Computed values

Compound; Symmetry; Functional; Remark; Result; experimental value
monoclinic Nb2CrFeRu2; C2/m, no. 12; SCAN+rVV10; doubtful; net magnetic moment μ 0.24 μB/atom; -
β-GaTe; -; DSH; -; "calculated maximum gap around the Fermi energy 1.172 eV; calculated energy separation between the highest filled and lowest empty states 1.172 eV"; GaTe (P63/mmc): smallest direct gap 1.45 eV (film, optical transmission)